DFT results

With PET-OMat-S (machine-learned potential), we obtain for Ba2AsTaS6 [R-3] a cell volume per atom of 24.2 Å3/atom.
Calculations on BaSr2Ge3O9 [P4/mmm] with r2SCAN yield a cell volume per atom of 11.4 Å3/atom.
With PET-OMAD-S+D3(BJ) (machine-learned potential), we obtain for chalcopyrite CuAlTe2 a cell volume per atom of 26.0 Å3/atom.
With SevenNet-l3i5 (machine-learned potential), we obtain for HfZrC2 [R-3m] a cell volume per atom of 12.9 Å3/atom.
With rev-vdW-DF2, we obtain for GeScSbTe4 [R3m] (-1.6% biaxial strain in the (0001) plane) a cell volume per atom of 29.5 Å3/atom.
Calculations on ScSbSe2Te [R3m] with MACE-MPA-0+D3(BJ) (machine-learned potential) yield a cell volume per atom of 26.2 Å3/atom.
Calculations on BiSbO2Te2 [Cmmm] (at 6 GPa) with r2SCAN yield a cell volume per atom of 22.2 Å3/atom.
With PET-MAD-S 1.6+D3(BJ) (machine-learned potential), we obtain for W3MoS8 [P-6m2] (biaxially strained by -4.5% in the (0001) plane) a cell volume per atom of 16.7 Å3/atom.
Calculations on Al6P5As [P-4m2] (under 2 GPa) with PET-OMat-S (machine-learned potential) yield a cell volume per atom of 20.8 Å3/atom.
With PBE, we obtain for La2CoPtSi2 [Pmmn] a cell volume per atom of 20.7 Å3/atom.
Calculations on Ni5Ga3 [Cmmm] (+3% uniaxial strain along [100]) with PBE yield a cell volume per atom of 12.1 Å3/atom. In experiments on unstrained Ni5Ga3 (Cmmm), the volume is 11.92 Å³/atom (diffraction).
Calculations on Ni [I4/mmm] with SevenNet-l3i5 (machine-learned potential) yield a cell volume per atom of 10.8 Å3/atom. When Ni (Fm-3m) is measured, the volume is 10.94 Å³/atom (293 K, diffraction).
With PBEsol, we obtain for B1 BaS a cell volume per atom of 31.7 Å3/atom. When it is measured, the volume is 32.58 Å³/atom (diffraction).
Calculations on GeSn4C [P3m1] with r2SCAN yield a cell volume per atom of 26.5 Å3/atom.
With PBEsol, we obtain for La2ZrTiO7 [Cmc2_1] (uniaxial [100] strain of -1%) a cell volume per atom of 13.5 Å3/atom.
With MACE-MPA-0 (machine-learned potential), we obtain for Sn2PbSi [R3m] (uniaxial [0001] strain of +1%) a cell volume per atom of 32.9 Å3/atom.
With PET-OMAD-S (machine-learned potential), we obtain for MgO2 [R-3m] a cell volume per atom of 10.0 Å3/atom.
With SevenNet-0 (machine-learned potential), we obtain for BaAg2PAs [I4mm] a cell volume per atom of 22.9 Å3/atom.
Calculations on Co2PtSi6 [P-3m1] with MACE-MPA-0 (machine-learned potential) yield a cell volume per atom of 14.1 Å3/atom.
With PBEsol, we obtain for TaNbMoP3 [P3m1] (biaxially strained by +1% in the (0001) plane) a cell volume per atom of 15.2 Å3/atom.
With MACE-MPA-0 (machine-learned potential), we obtain for Mg5ZnO6 [Cmmm] a cell volume per atom of 9.7 Å3/atom.
With SevenNet-l3i5 (machine-learned potential), we obtain for In5AlN6 [Cm] (under 7.5 GPa) a cell volume per atom of 14.4 Å3/atom.
With GFN1-xTB (tight binding), we obtain for In5PAs4 [I-4] (+2% biaxial strain in the (001) plane) a cell volume per atom of 28.1 Å3/atom.
Calculations on ScAlB2N4 [Pm] with PBEsol yield a cell volume per atom of 8.5 Å3/atom.